- alpha-oxygen, input structure in space group C2/m: HSE06+D3 average volume per atom 18.9 Å^3/atom
- Al5GaP5Sb (P3m1, no. 156): r²SCAN average volume per atom 21.8 Å^3/atom
- Al3As8Ga3In2 (P3m1, no. 156), -1.6% equibiaxial strain in (10-10): PET-OMat-S (machine-learned potential) average volume per atom 24.6 Å^3/atom
- Cd2N3Ta (C2/m, no. 12), uniaxial strain ∥ [100]: +0.8%: PET-OMAD-S (machine-learned potential) average volume per atom 12.4 Å^3/atom
- LaAlSiO (P63mc): HSE average volume per atom 19.6 Å^3/atom
- Nb2Pt3S6Se4 (P3m1, no. 156): rev-vdW-DF2 average volume per atom 20.1 Å^3/atom
- Cd2Pb2Se5Sn (P-1, no. 2), pressure: 2 GPa: r²SCAN average volume per atom 25.6 Å^3/atom
- Cd3MgSeTe3 (P3m1, no. 156), -2.4% equibiaxial strain in (0001): DFT-LDA average volume per atom 30.4 Å^3/atom
- cubic zirconia: HSE12 average volume per atom 10.8 Å^3/atom [experiment: volume 10.99 Å³/atom (diffraction)]
- Sn2Ge2SSe3 (I4/mmm), at 4 GPa: r²SCAN average volume per atom 22.7 Å^3/atom
- Cd5OTe4 (I-4m2, no. 119): MACE-MPA-0 (machine-learned potential) average volume per atom 31.3 Å^3/atom
- OSc2 (P6_3mc, no. 186): r²SCAN average volume per atom 15.7 Å^3/atom
- Mo4Ti3 (I4/mmm, no. 139): HSEsol average volume per atom 15.5 Å^3/atom
- Mo3Se8W (P-6m2, no. 187): vdW-DF2 average volume per atom 23.4 Å^3/atom
- Br6CaIn (Fm-3m, no. 225): GGA-PBEsol average volume per atom 41.2 Å^3/atom
- Si7Sn9 (P3m1, no. 156), +0.75% equibiaxial strain in (0001): GGA-PBEsol average volume per atom 28.0 Å^3/atom
- Au5CaGa2 (Immm, no. 71): r²SCAN average volume per atom 19.7 Å^3/atom
- CoGaMnTi (F-43m, no. 216), -1.6% equibiaxial strain in (001): MACE-MPA-0 (machine-learned potential) average volume per atom 12.6 Å^3/atom
- Sc8AsP3Sb4 (I4/mmm): r2SCAN+SOC average volume per atom 22.4 Å^3/atom
- GeC (R3m): GGA-PBEsol average volume per atom 11.9 Å^3/atom
- MgZnZr (P4/nmm, no. 129): HSE average volume per atom 19.8 Å^3/atom
- C5HfTa2TiV (Pm, no. 6), +2.4% equibiaxial strain in (001): HSE average volume per atom 11.0 Å^3/atom
- ZrTa2TiO8 (P2/m), at 7.5 GPa: r²SCAN average volume per atom 11.5 Å^3/atom
- fluorite-type cobalt disilicide: GGA-PBEsol average volume per atom 12.5 Å^3/atom [experiment: volume 12.87 Å³/atom (diffraction)]